In the lab, Cu3 Nb2 O8 (P-1) shows a band gap of 2.5 eV (film, 145 nm, 295 K, UV-vis absorption edge). AK13 gives Cu3 Nb2 O8 in P-1 (remark: not the ground state) a theoretical largest eigenvalue gap in the neighborhood of the Fermi level of 1.179 eV and a theoretical energy gap between occupied and unoccupied states of 0.579 eV.
DFT (r2SCAN) predicts that a Cu_Cd center (site 2 of 2) in B2 Cd2 O5 in P-1 (1 out of 8) has a lattice parameter a of 3.408 Å, a lattice parameter b of 6.395 Å, a cell length c of 9.837 Å, an average distance from the impurity site to the 6 nearest atoms of 2.163 Å and a volumetric strain based on volume per atom of -2.328 %.
HSEsol predicts that the (10-11) face of Al1 Co2 Cu2 in R-3m (4.4 Å thick film) (remark: doubtful) has a WF of 4.21 eV.
r2SCAN+SOC gives the (100) face of Ag2 La1 Zn2 in I4/mmm (4.3 Å thick film) a surface energy of 1.00 J/m^2.
DFT (PBEsol) gives a Zr_Ba center (4-fold site) in palmierite-type Ba3Nb2O8 (1 out of 6) (remark: doubtful) a ΔE_sub of 4.05 eV.
hybrid DFT (HSE06) gives Cd2 Se3 Te1 Zn2 in Cm a theoretical largest eigenvalue gap in the neighborhood of the Fermi level of 1.588 eV and a theoretical energy gap between occupied and unoccupied states of 1.588 eV.
HISS predicts that the (11-20) face of Cr1 O6 Os1 Tl1 in P312 (7.6 Å thick film) has a largest single-site spin moment (m_max) of 1.890 μB.
DFT (r2SCAN) predicts that a neutral Sr vacancy in SrCaMnO4 in I4mm (28-atom cell, from the pure elements) has an E_form of 9.34 eV.
hybrid DFT (HSE06) gives a Br_S center in Cs2 I5 S1 Ta1 in I4mm (1 out of 4) a theoretical energy gap between occupied and unoccupied states of 1.013 eV, a total spin magnetic moment of the cell of 1 μB and a largest single-site spin moment (m_max) of 0.721 μB.
DFT (r2SCAN) gives a Cr_Mn center in a sheet of Mn3 Te8 V1 (1 out of 9) a lattice parameter a of 7.610 Å, a geometric thickness (center to center of the outermost atoms) of 3.253 Å, an average distance from the impurity site to the 6 nearest atoms of 2.727 Å and a per-atom area change ΔA/A0 of -0.305 %.
DFT (r2SCAN) gives the (110) face of Au1 Sb1 Te1 in C2/c (8.4 Å thick film) a conduction band minimum below the vacuum level of 4.27 eV.
HSE12s gives Au4 Ga4 Ni1 Pd3 Pt4 in I4mm a theoretical energy band gap of 0.00 eV.
DFT (PBEsol) gives a Va_O^0 center in In8 Ir1 O8 in I4/mmm (34-atom simulation cell, with respect to the elemental phases) an E_form of 2.24 eV.
DFT-LDA predicts that a Va_Ga^0 center (site 2 of 2) in ordered In0.5Ga0.5Se in P3m1 (32-atom simulation cell, with respect to the elemental phases) (remark: doubtful: it includes the strain energy of another functional's geometry) has an E_form of 2.35 eV.
DFT (r2SCAN) gives a Va_Pd^0 center in Pd4 Si2 Sr1 in P42/mnm (periodic cell with 28 atoms) a mean outward displacement of first-shell atoms from the defect site of -0.010 Å and a greatest distance moved by any host atom of 0.256 Å.
HSE03 gives the (100) face of P1 Sc5 Se4 in I4/m (12.8 Å thick film) a D(E) averaged from about 0.2 eV below to about 0.2 eV above EF of 0.474 states/eV per atom.